With SevenNet-0 (machine-learned potential), we obtain for ZrTi5O3 (space group P31m) a compression modulus of 187 GPa. With HSE, we obtain for L10 NiFe (space group P4/mmm) (+1% biaxial strain in the (110) plane) (remark: doubtful: it relaxed to a cell whose proportions differ from the given one's by over 8%) a computed VBM–CBM gap of 0.0 eV. Calculations on Rb2NaCaF6 (space group Fm-3m) (at 9 GPa) with GGA-PBEsol yield a lowest Γ-point phonon frequency excluding acoustic modes (imaginary reported as negative) of -66.04 cm^-1. Calculations on CsBaHgSb (space group F-43m) with vdW-DF3-opt2 yield a computed VBM–CBM gap of 0.7 eV. With GGA-PBEsol, we obtain for Cu2GaScS4 (space group I-42m) a C13 of 71.64 GPa, a C33 of 94.87 GPa, a C44 of 20.29 GPa and an isotropic Poisson ratio (VRH) of 0.410. Calculations on CsRbCa2AsSb (space group P4mm) with r2SCAN+D4 (remark: doubtful) yield a hole effective mass (harmonic mean over directions) of 1.058 m₀. Calculations on ScBiS2 (space group C2/c) with GGA-PBEsol yield a compression modulus of 66 GPa. Calculations on Cs2As2TeSSe4 (space group P1) with GGA-PBEsol yield a lowest Γ-point phonon frequency excluding acoustic modes (imaginary reported as negative) of 30.35 cm^-1. With r²SCAN, we obtain for SrRu2S4O2 (space group C2) (-1% biaxial strain in the (001) plane) a V/N of 19 Å³/atom. With HSE, we obtain for delta-AuSn (+1% uniaxial strain along [1-100]) an average DOS within approximately ±0.2 eV of the Fermi level of 0.319 states/eV per atom, an avg. Fermi velocity vF of 11.53 10⁵ m/s, an E_strained − E_unstrained of 0.010 meV atom⁻¹ and a σ (uniaxial, tension positive) of 0.168 GPa. Calculations on GaAl2As2P (space group I-4m2) with GGA-PBEsol yield an enthalpy of formation of -0.4 eV atom⁻¹. Calculations on ordered AlP0.6As0.4 (space group R3m) with r2SCAN50 yield a V/N of 21 Å³/atom. Calculations on ordered Mg0.8Zn0.2S (space group R3m) with r²SCAN yield a V/N of 22 Å³/atom. Calculations on chromium tetraphosphide (CrP4) (space group Immm) with HSE (remark: doubtful: it relaxed to a cell whose proportions differ from the given one's by over 8%) yield a computed VBM–CBM gap of 0.0 eV. Calculations on elemental silicon-III (at 2 GPa) with r²SCAN (remark: doubtful: two programs disagree under PBEsol) yield an average linear thermal expansion coefficient at 300 K of 2.084 ppm/K. In experiments on Si (phase not stated) at ambient pressure, the linear thermal expansion coefficient is 2.6 10⁻⁶/K (substrate, simulation input). Calculations on germanium(IV) selenide (GeSe2) (space group P63mc) with rVV10 (remark: doubtful: it relaxed to a cell whose proportions differ from the given one's by over 8%; without LO-TO splitting) yield a highest Γ-point phonon frequency of 248 cm^-1. With WC, we obtain for SrYPtGa (space group Amm2) (on the lattice of CaYPtGa) an average DOS within approximately ±0.2 eV of the Fermi level of 0.877 states/eV per atom and an avg. Fermi velocity vF of 2.843 10⁵ m/s. With B3PW91, we obtain for FeSi-type RuGe (+0.75% biaxial strain in the (111) plane) (remark: doubtful) a computed smallest direct gap of 1.092 eV. Measurements on unstrained RuGe (B20 cubic, P213) find a band gap of 0.15 eV (ceramic, electrical resistivity). With r2SCAN+D3(BJ)-ATM, we obtain for Fr2CuAgTiTe4 (space group C222) a computed VBM–CBM gap of 1.2 eV. Calculations on Na2CaO2 (space group P-3m1) with GGA-PBEsol yield a lowest Γ-point phonon frequency excluding acoustic modes (imaginary reported as negative) of 168.2 cm^-1, an average high-frequency dielectric constant of 3.422, an isotropic average of the lattice thermal conductivity tensor at 300 K of 5.534 W/(m K), a κ_lat ⊥ c at 300 K of 5.842 W/(m K), a lattice thermal conductivity κL along c at 300 K of 4.917 W/(m K) and an isotopically pure lattice thermal conductivity κ_pure at 300 K, averaged over x, y and z of 5.547 W/(m K). Calculations on Cd5Mn3Se4Te4 (space group R3m) (on the lattice of Cd5Zn3Se4Te4) with HSE yield a maximum site-projected spin moment of 4.590 Bohr magnetons. With r²SCAN, we obtain for ZrTiPt2Si2 (space group P-4m2) (-0.8% biaxial strain in the (100) plane) a cell length c of 5.947 angstrom, a density ρ of 9.127 g/cc, an average distance from each atom to its closest neighbor of 2.564 angstrom, a minimum distance from Pt to its nearest neighbors of 2.531 angstrom, a distance from Pt to its farthest first-shell neighbor of 2.642 angstrom and a lattice strain Δd/d0 of the (100) planes of 0.665 %. Calculations on KRb3Sr4Bi4 (space group I4mm) with PET-OMat-S (machine-learned potential) yield a V/N of 49 Å³/atom. With GGA-PBEsol, we obtain for magnesium ditantalate (MgTa2O6) (space group C2/m) an enthalpy of formation of -2.8 eV atom⁻¹.